Computed values

formula & space group & system & lab value & functional & remark & result \\
\hline
antiperovskite AlLa₃N & Pm-3m, #221 & on the lattice of La3InN & - & DFT-PBEsol & - & electron-phonon coupling constant λ 0.395; average distance an electron travels between collisions at 300 K 5.637 nm \\
c-boron nitride & - & -3% uniaxial strain along [110] & BN (hexagonal (h-BN), P63/mmc): smallest direct gap 6.45 eV (film, doped, 300 K, photocurrent excitation spectroscopy) & hybrid DFT (HSE06) & - & computed lowest direct band-gap energy E_dir 10.08 eV \\
Zn₂STe & P-4m2, #115 & - & - & DFT (LDA) & - & directionally averaged hole effective mass (harmonic mean) 0.223 m_e \\
TiSi3C4 & P-4m2 & -1% biaxial strain in the (001) plane & - & DFT-PBEsol & - & bulk modulus B 215 GPa \\
aluminum nitride (AlN) & - & +1% biaxial strain in the (0001) plane & - & RPBE+D3(BJ) & - & CBM effective mass 0.43 m_e \\
Ti2AlN & P63/mmc & +0.5% biaxial strain in the (0001) plane & - & DFT-PBE & - & atomic volume 13.3 Å^3/atom \\
face-centered cubic metallic lead & - & - & - & LDA (VWN) & doubtful & density of states N(E) averaged over approximately EF ± 0.4 eV 0.554 states/eV per atom \\
C54 titanium disilicide & - & at 6 GPa & TiSi2 (Fddd) at ambient pressure: volume 14.14 Å³/atom (diffraction) & DFT-PBEsol & - & atomic volume 13.3 Å^3/atom \\
MgB₂C₂ & P-3m1, #164 & - & - & DFT-PBEsol & - & atomic volume 7.3 Å^3/atom \\
zinc-blende ZnS & - & +3% biaxial strain in the (001) plane, other dimensions held & - & DFT (LDA) & doubtful & mean in-plane stress (negative in compression) 4.887 GPa \\
GaAlP₂ & P-4m2, #115 & - & - & PET-OMAD-S (machine-learned potential) & - & polycrystalline transverse sound velocity 3.670 km/s; θD^el 445.8 K \\
calcite-type aluminum orthoborate & - & - & - & DFT-PBEsol & without LO-TO splitting & highest-frequency Γ mode without LO–TO splitting 1246 1/cm \\
LiRbSe & P4/nmm, #129 & on the lattice of RbLiS & - & DFT (r2SCAN) & - & directionally averaged hole effective mass (harmonic mean) 0.843 m_e \\
rock-salt barium monoxide & Fm-3m, #225 & - & C44 34 GPa (NaCl structure), Poisson's ratio 0.297 (isotropic average of measured elastic constants), longitudinal speed of sound 4.489 km/s (rock salt, 280 K, adiabatic, Hill average of single-crystal constants, ultrasonic pulse), transverse speed of sound 2.43 km/s (rock salt, 298 K, adiabatic, Hill average of single-crystal constants, ultrasonic pulse), Debye temperature 290.9 K (rock salt, 298 K, from elastic constants, Hill average of single-crystal elastic constants, ultrasonic pulse) & DFT-PBEsol & - & elastic stiffness coefficient c44 34.16 GPa; Poisson's ratio (Hill) 0.292; longitudinal sound velocity vl (polycrystalline) 4.563 km/s; polycrystalline transverse sound velocity 2.472 km/s; θD^el 299.2 K \\
Ga₂Au & Fm-3m, #225 & - & volume 18.57 Å³/atom (diffraction) & RPBE & - & atomic volume 20.6 Å^3/atom \\
hexagonal rhenium diboride & - & +1% uniaxial strain along [0001], other dimensions held & - & WC & - & density of states N(E) averaged over approximately EF ± 0.2 eV 0.219 states/eV per atom \\
calcium chloride (CaCl₂) & Fm-3m, #225 & - & - & DFT-PBEsol & - & Poisson's ratio (Hill) 0.347; longitudinal sound velocity vl (polycrystalline) 5.037 km/s; polycrystalline transverse sound velocity 2.440 km/s; θD^el 282.2 K \\
tungsten (W) & - & +1% biaxial strain in the (111) plane & unstrained W (Im-3m): resistivity 5.5 μΩ cm (293 K), electron–phonon coupling constant 0.28 (bulk value); unstrained W (bcc, Im-3m): resistivity 5.6 μΩ cm (298 K) & DFT-PBEsol & - & ρab (phonon-limited, 300 K) 5.507 μΩ cm; c-axis resistivity due to electron-phonon scattering at 300 K 5.363 μΩ cm; electron-phonon coupling constant λ 0.304; average distance an electron travels between collisions at 300 K 16.59 nm \\
Mo₂WNb & Cmmm, #65 & - & - & DFT-PBE & - & atomic volume 16.4 Å^3/atom \\
Al₂Zr₄CN & P-3m1, #164 & - & - & DFT-PBEsol & - & bulk modulus B 139 GPa \\
magnesium selenide (MgSe) & Cmc2₁, #36 & - & MgSe (zinc blende, F-43m): band gap 4.05 eV (300 K) & PBE+D3 & - & computed Eg 2.73 eV \\
TaWCu2 & Fm-3m & - & - & DFT (LDA) & - & computed Eg 0.00 eV \\
TiMoC & R3m & on the lattice of TiTaC & - & DFT (r2SCAN) & - & ⟨dNN⟩ 2.129 Å; mean bond length between the Mo site and its 3 nearest neighbours 2.124 Å \\
LiISe₃ & P6₃, #173 & - & - & PBEsol+D3 & - & atomic volume 34.5 Å^3/atom \\